First-principles data

[HSE06@PBE] Na7LiB4O10 (P1): computed bandgap = 5.37 eV
[PBEsol+D3] InGaAlAs3 (Cm) (remark: doubtful: it includes the strain energy of another functional's geometry): ΔHf = -0.32 eV per atom
[DFT (PBE)] CePbGa2O6 (R32): average volume per atom = 12.1 Å³ per atom
[DFT (PBEsol)] Sr3Zr2TiO9 (Cmmm), +1.5% shear strain between [010] and [100]: effective mass of electrons = 0.65 m₀
[DFT (PBE)] Co6PbSb (P4/mmm): net spin moment = 0.70 μB/atom
[DFT (r2SCAN)] Pb2SnZrO6 (P4/mmm): ρ = 8.548 g/cm3, lattice parameter a = 5.813 Å, unit-cell edge length c = 4.141 Å
[DFT (PBE)] K5CuS3 (P-62m): average volume per atom = 32.8 Å³ per atom
[DFT (r2SCAN)] Zn2As2O7 (C2/m): computed bandgap = 2.28 eV
[DFT (r2SCAN)] Mn2Pt3Ni3 (P4mm): electronic DOS in a window of about ±0.2 eV centered on the Fermi energy = 0.506 states/eV per atom, spin polarisation near the Fermi level = -25.86 %, maximum atom-resolved spin moment = 3.883 Bohr magnetons
[DFT (r2SCAN)] Cu3NbSe2S2 (Cmm2), (001) in-plane biaxial strain of -0.5%: average volume per atom = 21.5 Å³ per atom
[hybrid DFT (HSE06)] InAl2GaP3Sb (P1), cell parameters taken from InAl2GaAs3Sb: computed minimum direct energy gap = 1.134 eV
[DFT (PBE)] Na2Bi2S3Se (Imm2), -0.8% uniaxial deformation along [001]: strain energy per atom = 0.340 meV atom⁻¹, σ_uniaxial (tensile > 0) = -0.465 GPa
[DFT (r2SCAN)] RuCo2Ni2Si10 (I4mm): computed bandgap = 0.00 eV
[DFT (PBEsol)] NaBiPI (R3m): lowest optical-branch frequency at the BZ center (negative for an imaginary mode) = 56.21 cm⁻¹
[DFT (PBEsol)] HfCoNiSi2 (I-4m2): lattice parameter a = 3.688 Å, unit-cell edge length c = 9.630 Å, ρ = 8.935 g/cm3, mean nearest-neighbour distance = 2.356 Å
[MACE-MPA-0 (machine-learned potential)] HfSn3Se8 (P1): average volume per atom = 25.5 Å³ per atom
[r2SCAN+rVV10] WMoS2Te2 (P-6m2), +1.5% shear, axes [11-20] and [0001]: strain energy per atom = 0.256 meV atom⁻¹, τ = 0.256 GPa
[PET-OMat-S (machine-learned potential)] BaCaCd4Sb4 (P2/m): lowest optical-branch frequency at the BZ center (negative for an imaginary mode) = 40.38 cm⁻¹
[DFT (PBE)] Zn3SiO5 (P4/nmm), (001) in-plane biaxial strain of +0.5%: lattice strain Δd/d0 of the (001) planes = -0.512 %
[revPBE] GaSb (F-43m), on the lattice of InSb (remark: without LO-TO splitting): top zone-centre optical mode = 155 cm⁻¹ [measured: unstrained GaSb (zinc blende, F-43m): highest zone-centre phonon 225.6 cm⁻¹ (Raman scattering)]
[DFT (PBE)] Hg3S2Se (P3m1): ΔHf = -0.17 eV per atom
[DFT (PBEsol)] zinc-blende Si0.5Ge0.5, (001) in-plane biaxial strain of +1%: ρ = 3.891 g/cm3, mean nearest-neighbour distance = 2.408 Å, minimum distance from Ge to its nearest neighbors = 2.408 Å, d_max from Ge to its first coordination shell = 2.408 Å, lattice strain Δd/d0 of the (001) planes = -0.762 %
[DFT (PBEsol)] wolframite-type NiWO4, -3.6% uniaxial deformation along [001]: average volume per atom = 10.3 Å³ per atom [measured: unstrained NiWO4 (P2/c): volume 10.65 Å³/atom (diffraction)]
[DFT (PBEsol)] V4P (Pm-3m) (remark: doubtful): average volume per atom = 15.2 Å³ per atom